First-principles data

compound; symmetry; system; theory; remark; result; experiment
MgNi4O8; R-3m; N substituting for O (3-fold site), 1 in 16; DFT-HSE06; "not the ground state; doubtful"; theoretical largest energy gap near the Fermi level 0.928 eV; -
Ge₃Si; C2, #5; neutral antisite silicon on the germanium sublattice (Si(Ge)) (site 5 of 5), 24-atom simulation cell; DFT-HSE06; -; "theoretical largest energy gap near the Fermi level 1.182 eV; theoretical gap between the highest occupied and lowest unoccupied levels 1.182 eV"; -
GaAlSeS; P3m1, #156; neutral vacancy on the sulfur sublattice (V(S)), 36-atom simulation cell; r²SCAN+D3(BJ); -; "theoretical largest energy gap near the Fermi level 0.973 eV; theoretical gap between the highest occupied and lowest unoccupied levels 0.973 eV"; -
Ag₂In₂GeSe₆; Cc, #9; -; r²SCAN0; -; "theoretical largest energy gap near the Fermi level 2.320 eV; theoretical gap between the highest occupied and lowest unoccupied levels 2.320 eV"; band gap 1.55 eV (300 K, optical absorption edge)
HMnCl₃; -; copper-for-manganese substitution (Cu(Mn)) in a sheet, 1 out of 6; HSE12; "not the ground state; doubtful"; "theoretical largest energy gap near the Fermi level 2.762 eV; theoretical gap between the highest occupied and lowest unoccupied levels 2.762 eV; M_tot per cell 24 μB; max. atomic spin moment m_s 4.600 μB"; -
zircon-type scandium vanadate; I4₁/amd, #141; -; DD-RSH-CAM; -; "theoretical largest energy gap near the Fermi level 5.663 eV; theoretical gap between the highest occupied and lowest unoccupied levels 5.663 eV"; optical gap 3.49 eV (77 K, lowest band of the luminescence excitation spectrum)
Tl₂PbZrS₄; C2/c, #15; bromine-for-sulfur substitution (Br(S)) (1-fold site), 12.5% Br doping; DFT-HSE06; -; "theoretical largest energy gap near the Fermi level 1.647 eV; theoretical gap between the highest occupied and lowest unoccupied levels 0.000 eV"; -
InBiO₄; P2/c, #13; fluorine-for-oxygen substitution (F(O)) (next to 2 Bi and 1 In), 1 out of 16; DFT-r2SCAN; -; "theoretical largest energy gap near the Fermi level 1.632 eV; theoretical gap between the highest occupied and lowest unoccupied levels 0.000 eV"; -
kyanite (Al2SiO5); -; Bi-on-Al substitution (site 4 of 4), site fraction 1/8; optB86b-vdW; -; "theoretical largest energy gap near the Fermi level 3.988 eV; theoretical gap between the highest occupied and lowest unoccupied levels 3.988 eV"; undoped Al2SiO5 (kyanite, P-1): band gap 9.4 eV (300 K, normal-incidence specular reflectance)
Ga8P3As5; Cm; -; HISS; -; "theoretical largest energy gap near the Fermi level 2.244 eV; theoretical gap between the highest occupied and lowest unoccupied levels 2.244 eV"; -
Ga₂Al₂PAs₃; Pmm2, #25; neutral hydrogen interstitial (Hᵢ), 32-atom simulation cell; DFT-r2SCAN; -; "theoretical largest energy gap near the Fermi level 0.932 eV; theoretical gap between the highest occupied and lowest unoccupied levels 0.000 eV"; -
CdGePAs; C2, #5; -; WC; -; "theoretical largest energy gap near the Fermi level 0.240 eV; theoretical gap between the highest occupied and lowest unoccupied levels 0.240 eV"; -
hexagonal YGaO₃; P6₃cm, #185; cadmium-for-yttrium substitution (Cd(Y)) (site 1 of 2), 1 out of 6; DFT-HSE06; -; "theoretical largest energy gap near the Fermi level 3.767 eV; theoretical gap between the highest occupied and lowest unoccupied levels 0.000 eV; M_tot per cell 1 μB; max. atomic spin moment m_s 0.140 μB"; -
lanthanum zirconate; Fd3̄m, #227; tin-for-zirconium substitution (Sn(Zr)), 1 out of 8; DD-RSH-CAM; -; "theoretical largest energy gap near the Fermi level 6.973 eV; theoretical gap between the highest occupied and lowest unoccupied levels 6.973 eV"; -
Ga6Al2As7Sb; Pmm2; S substituting for As (site 3 of 4), 1 in 14; DFT-r2SCAN; -; "theoretical largest energy gap near the Fermi level 0.823 eV; theoretical gap between the highest occupied and lowest unoccupied levels 0.000 eV"; -
eldfellite (NaFeS₂O₈); -; neutral hydrogen interstitial (Hᵢ), 36-atom simulation cell; DFT-PBEsol; not the ground state; "theoretical largest energy gap near the Fermi level 0.885 eV; theoretical gap between the highest occupied and lowest unoccupied levels 0.000 eV"; -